Calculated properties

crystal & symmetry & case & observed & theory & remark & result \\
\hline
Zr$_{2}$Cr$_{3}$Si & P6$_{3}$/mmc, hexagonal & neutral silicon vacancy defect, 36 atoms/cell & - & r2SCAN+SOC & - & mean density of states in a window of roughly ±0.4 eV centred on E$_{F}$ 0.962 states/eV per atom \\
BaSrCaFeO6 & F-43m & K substituting for Ca, 1 in 4 & - & HSE & - & mean density of states in a window of roughly ±0.4 eV centred on E$_{F}$ 0.130 states/eV per atom; spin polarization P close to the Fermi level -68.27 %; net magnetic moment of the simulation cell (spin only) 13 μB; largest atomic spin magnetic moment 2.765 μB \\
CaRhGeSi$_{2}$ & I4mm, tetragonal & neutral germanium vacancy defect, 25 atoms/cell & - & LAK & - & mean density of states in a window of roughly ±0.4 eV centred on E$_{F}$ 0.375 states/eV per atom \\
L12 Fe$_{3}$Pt & Pm$\bar{3}$m, cubic & platinum-site vanadium, 1-in-8 replacement & - & GGA-PBEsol & doubtful & mean density of states in a window of roughly ±0.4 eV centred on E$_{F}$ 1.259 states/eV per atom; spin polarization P close to the Fermi level -23.29 %; net magnetic moment of the simulation cell (spin only) 59.77 μB; largest atomic spin magnetic moment 2.545 μB \\
Pt$_{3}$NiSe$_{8}$ & R$\bar{3}$m, rhombohedral & - & - & r2SCAN+rVV10 & - & mean density of states in a window of roughly ±0.4 eV centred on E$_{F}$ 0.193 states/eV per atom \\
TiSn$_{2}$TaSe$_{5}$S$_{3}$ & Pm, monoclinic & - & - & SOGGA & - & mean density of states in a window of roughly ±0.4 eV centred on E$_{F}$ 0.277 states/eV per atom \\
Ta11MoMn4Ga8C8 & P3m1 & - & - & HSE & - & mean density of states in a window of roughly ±0.4 eV centred on E$_{F}$ 0.269 states/eV per atom; spin polarization P close to the Fermi level -18.17 %; largest atomic spin magnetic moment 2.965 μB \\
NbPd$_{5}$Al & P4/mmm, tetragonal & neutral aluminum vacancy defect, 28 atoms/cell & - & GGA-PBEsol & - & mean density of states in a window of roughly ±0.4 eV centred on E$_{F}$ 0.257 states/eV per atom \\
HfTi$_{3}$Si$_{4}$ & Pmc2$_{1}$, orthorhombic & neutral titanium vacancy defect (site 1 of 2), 32 atoms/cell & - & r²SCAN & - & mean density of states in a window of roughly ±0.4 eV centred on E$_{F}$ 0.434 states/eV per atom \\
Cd$_{3}$HgS$_{4}$ & Pm$\bar{3}$m, cubic & - & - & r²SCAN & - & mean density of states in a window of roughly ±0.4 eV centred on E$_{F}$ 0.126 states/eV per atom \\
Ba$_{4}$Ru$_{3}$O$_{10}$ & Cmce, orthorhombic & - & ordered moment = 1 μB (for Ru, roughly, the largest, on the Ru at the trimers' ends) & WC & - & mean density of states in a window of roughly ±0.4 eV centred on E$_{F}$ 0.526 states/eV per atom; spin polarization P close to the Fermi level -14.34 %; largest atomic spin magnetic moment 0.898 μB \\
Ti3ZnN & P63/mmc & As substituting for N, 1 in 6 & - & GGA-PBEsol & - & mean density of states in a window of roughly ±0.4 eV centred on E$_{F}$ 0.583 states/eV per atom \\
ZrPtSe$_{2}$Te$_{2}$ & P$\bar{3}$m1, trigonal & neutral selenium vacancy defect, 24 atoms/cell & - & r2SCAN+SOC & - & mean density of states in a window of roughly ±0.4 eV centred on E$_{F}$ 0.369 states/eV per atom \\
HfZr$_{3}$Co$_{4}$Ni$_{4}$Zn$_{4}$ & P$\bar{4}$3m, cubic & - & - & LDA & - & mean density of states in a window of roughly ±0.4 eV centred on E$_{F}$ 0.739 states/eV per atom \\
AlB2-type YB2 & P6/mmm & - & - & GGA-PBEsol & - & mean density of states in a window of roughly ±0.4 eV centred on E$_{F}$ 0.350 states/eV per atom \\
Co$_{8}$Al$_{3}$B & P422, tetragonal & - & - & OFR2 & - & mean density of states in a window of roughly ±0.4 eV centred on E$_{F}$ 0.972 states/eV per atom; spin polarization P close to the Fermi level -60.04 %; largest atomic spin magnetic moment 1.293 μB \\
Mg$_{3}$NiIn$_{3}$Ge$_{2}$ & P31m, trigonal & neutral germanium-on-magnesium antisite defect, 27 atoms/cell & - & r²SCAN & - & mean density of states in a window of roughly ±0.4 eV centred on E$_{F}$ 0.259 states/eV per atom \\
PdPtCo$_{2}$Ge$_{2}$ & P4mm, tetragonal & germanium-site gallium (next to 4 Co, 1 Pd and 4 Pt), 1-in-8 replacement & - & EV93 & - & mean density of states in a window of roughly ±0.4 eV centred on E$_{F}$ 0.825 states/eV per atom; spin polarization P close to the Fermi level -62.36 %; net magnetic moment of the simulation cell (spin only) 6.775 μB; largest atomic spin magnetic moment 1.206 μB \\
1T-PtSe2 & P-3m1 & Mg substituting for Pt, 5.56% Mg & - & r2SCAN+D3(BJ) & doubtful: the average over energy may be far from the value at the Fermi level itself, and can even change the other way & mean density of states in a window of roughly ±0.4 eV centred on E$_{F}$ 0.176 states/eV per atom \\
LaPdGeP & P4/nmm, tetragonal & neutral phosphorus vacancy defect, 32 atoms/cell & - & GGA-PBEsol & - & mean density of states in a window of roughly ±0.4 eV centred on E$_{F}$ 0.523 states/eV per atom \\
LaPdGa$_{5}$ & P4/mmm, tetragonal & neutral carbon interstitial, 28 atoms/cell & - & HSE & - & mean density of states in a window of roughly ±0.4 eV centred on E$_{F}$ 0.288 states/eV per atom \\
Ir$_{3}$InB & Pm$\bar{3}$m, cubic & neutral boron vacancy defect, 40 atoms/cell & - & GGA-PBEsol & - & mean density of states in a window of roughly ±0.4 eV centred on E$_{F}$ 0.426 states/eV per atom \\
TiFe$_{4}$Au & F$\bar{4}$3m, cubic & titanium-site tungsten, 1-in-4 replacement & - & LDA & doubtful & mean density of states in a window of roughly ±0.4 eV centred on E$_{F}$ 1.045 states/eV per atom; spin polarization P close to the Fermi level -20.08 %; net magnetic moment of the simulation cell (spin only) 25.76 μB; largest atomic spin magnetic moment 1.859 μB \\
IrNiSe$_{4}$ & C2/m, monoclinic & - & - & r2SCAN+rVV10 & - & mean density of states in a window of roughly ±0.4 eV centred on E$_{F}$ 0.410 states/eV per atom \\